DFT results

formula; symmetry; system; observed; functional; remark; result
ScCoNiB2; I-4m2, no. 119; -; -; r2SCAN; -; "DOS within ~0.2 eV of EF 0.366 states/eV per atom; direction-averaged Drude plasma frequency 5.265 eV; unscreened plasma energy in the basal plane 4.529 eV; unscreened plasma frequency along c 6.490 eV; direction-averaged ρλ 10.14 10⁻¹⁶ Ω m²; basal-plane ρλ 13.28 10⁻¹⁶ Ω m²"
PdIn; R-3m; -; -; r2SCAN; -; "DOS within ~0.2 eV of EF 0.380 states/eV per atom; average vF 8.636 10⁵ m/s; direction-averaged Drude plasma frequency 7.179 eV; unscreened plasma energy in the basal plane 6.437 eV; unscreened plasma frequency along c 8.470 eV; direction-averaged ρλ 10.01 10⁻¹⁶ Ω m²"
ZrNi4Au; F-43m, no. 216; -; -; LDA; -; DOS within ~0.2 eV of EF 0.613 states/eV per atom
Ga2AlBSb4; P3m1, no. 156; -1% biaxial strain in the (0001) plane; -; r2SCAN; -; "DOS within ~0.2 eV of EF 0.029 states/eV per atom; elastic strain energy 2.312 meV per atom; mean in-plane normal stress in the tension-positive convention -1.430 GPa"
IrAgCu2; P4/mmm, no. 123; at 2.5 GPa; -; r2SCAN; -; "DOS within ~0.2 eV of EF 0.868 states/eV per atom; average vF 3.623 10⁵ m/s"
MgHf2Au3; P4/mmm; -; -; mBEEF; -; DOS within ~0.2 eV of EF 0.724 states/eV per atom
Ti2MoAl5; Pmm2, no. 25; -; -; HSE06; -; "DOS within ~0.2 eV of EF 0.336 states/eV per atom; Hill-averaged shear modulus GH 83.81 GPa; polycrystalline Young's modulus (Hill) 207.3 GPa; Poisson's ratio νH in the Hill approximation 0.237; longitudinal sound speed in the polycrystalline material 7.448 km s⁻¹; transverse acoustic velocity vT in polycrystalline form 4.375 km s⁻¹"
YAgAs; P63/mmc; -; -; WC; -; DOS within ~0.2 eV of EF 0.577 states/eV per atom
Mn3HgTe4; Pm, no. 6; -; -; LDA; not the ground state; "DOS within ~0.2 eV of EF 0.429 states/eV per atom; spin polarization near the Fermi level -51.39 %; largest on-site spin moment 4.225 μ_B"
ScHf3Ta2; P-62m; -; -; rMS-RPBEl; -; DOS within ~0.2 eV of EF 1.186 states/eV per atom
MnTaGaC; P-3m1; -; -; r2SCAN; -; "DOS within ~0.2 eV of EF 0.347 states/eV per atom; spin polarization near the Fermi level -36.20 %; largest on-site spin moment 2.554 μ_B"
InAu2Sb; Pm, no. 6; +1.5% uniaxial strain along [010]; -; vdW-DF3-opt1; -; "DOS within ~0.2 eV of EF 0.403 states/eV per atom; average vF 8.997 10⁵ m/s"
molybdenum diarsenide; C2/m, no. 12; -; -; PBEsol; -; DOS within ~0.2 eV of EF 0.350 states/eV per atom
FeB; Pnma; on the lattice of VB; unstrained FeB (Pnma): ordered moment = 1.1 μB (for Fe, 4 K, magnetisation); r2SCAN; -; "DOS within ~0.2 eV of EF 0.495 states/eV per atom; spin polarization near the Fermi level -43.09 %; largest on-site spin moment 2.470 μ_B"
Hf2Mn3Fe; R-3m; +2% uniaxial strain along [0001], other dimensions held; -; HSE06; -; "DOS within ~0.2 eV of EF 0.348 states/eV per atom; spin polarization near the Fermi level 48.02 %; largest on-site spin moment 3.858 μ_B"
delafossite PdCoO2; R-3m; +3.6% shear strain between [11-20] and [1-100]; unstrained PdCoO2 (R-3m): plasma energy = 4.13 eV (in the basal plane, Drude-Lorentz fit to infrared conductivity); r2SCAN; -; "DOS within ~0.2 eV of EF 0.128 states/eV per atom; direction-averaged Drude plasma frequency 3.769 eV; direction-averaged ρλ 23.26 10⁻¹⁶ Ω m²; elastic strain energy 3.962 meV per atom; τ_shear 3.634 GPa"
TiVMo2N2; Imm2, no. 44; -; -; r2SCAN+SOC; -; DOS within ~0.2 eV of EF 0.493 states/eV per atom
α′-Ag3In; -; -1% uniaxial strain along [111]; -; AM05; -; "DOS within ~0.2 eV of EF 0.294 states/eV per atom; average vF 12.23 10⁵ m/s"
Ga5N3As2; R3m, no. 160; on the lattice of Ga5N3P2; -; LDA; -; DOS within ~0.2 eV of EF 0.084 states/eV per atom
ordered Ta0.5Nb0.5SiC2; P3m1, no. 156; -4.5% biaxial strain in the (10-10) plane, other dimensions held; -; r2SCAN; doubtful; DOS within ~0.2 eV of EF 0.303 states/eV per atom
KCo2P2; I4/mmm, no. 139; -; -; WC; -; DOS within ~0.2 eV of EF 0.487 states/eV per atom
Hf3SSe2Te3; P3m1, no. 156; -4.5% biaxial strain in the (0001) plane, other dimensions held; -; r2SCAN+D3(BJ); -; "DOS within ~0.2 eV of EF 0.242 states/eV per atom; elastic strain energy 44.47 meV per atom; mean in-plane normal stress in the tension-positive convention -6.574 GPa"
Sn2PbSi; I-42d, no. 122; -2% uniaxial strain along [110]; -; r2SCAN; -; "DOS within ~0.2 eV of EF 0.045 states/eV per atom; elastic strain energy 2.839 meV per atom; axial stress under uniaxial loading (tensile positive) -1.441 GPa"
HfRh2Cu; Fm-3m, no. 225; -; -; PBEsol; -; "DOS within ~0.2 eV of EF 0.907 states/eV per atom; average vF 2.641 10⁵ m/s; Hill-averaged shear modulus GH 52.38 GPa; polycrystalline Young's modulus (Hill) 144.9 GPa; C11 232.7 GPa; C12 193.1 GPa"
ScIrSn; F-43m; -; -; r2SCAN+rVV10; -; "DOS within ~0.2 eV of EF 1.057 states/eV per atom; average vF 3.552 10⁵ m/s; direction-averaged Drude plasma frequency 4.566 eV; direction-averaged ρλ 9.959 10⁻¹⁶ Ω m²"
NaZr2BiTe2; R-3m, no. 166; at 1.5 GPa; -; r2SCAN; -; DOS within ~0.2 eV of EF 0.378 states/eV per atom
TiTaNb2; Pmmm; -; -; r2SCAN+SOC; -; "DOS within ~0.2 eV of EF 1.548 states/eV per atom; average vF 3.996 10⁵ m/s"
Ca2IrAgC; P4/mmm, no. 123; -; -; PBEsol; -; "DOS within ~0.2 eV of EF 0.364 states/eV per atom; Hill-averaged shear modulus GH 44.78 GPa; polycrystalline Young's modulus (Hill) 113.9 GPa; C11 135.2 GPa; C12 15.88 GPa; C13 30.95 GPa"
Ir2Rh2Cu; Cm, no. 8; at 10 GPa; -; r2SCAN+SOC; -; DOS within ~0.2 eV of EF 0.921 states/eV per atom
BaAgSi3; I4mm, no. 107; -; -; AM05; -; DOS within ~0.2 eV of EF 0.230 states/eV per atom
nickel monotelluride; R3m, no. 160; -; -; PBEsol; -; DOS within ~0.2 eV of EF 0.567 states/eV per atom
HfNbC2; Pmmn, no. 59; -; -; PBEsol; -; "DOS within ~0.2 eV of EF 0.307 states/eV per atom; Hill-averaged shear modulus GH 205.6 GPa; polycrystalline Young's modulus (Hill) 497.1 GPa; Poisson's ratio νH in the Hill approximation 0.209; longitudinal sound speed in the polycrystalline material 7.262 km s⁻¹; transverse acoustic velocity vT in polycrystalline form 4.405 km s⁻¹"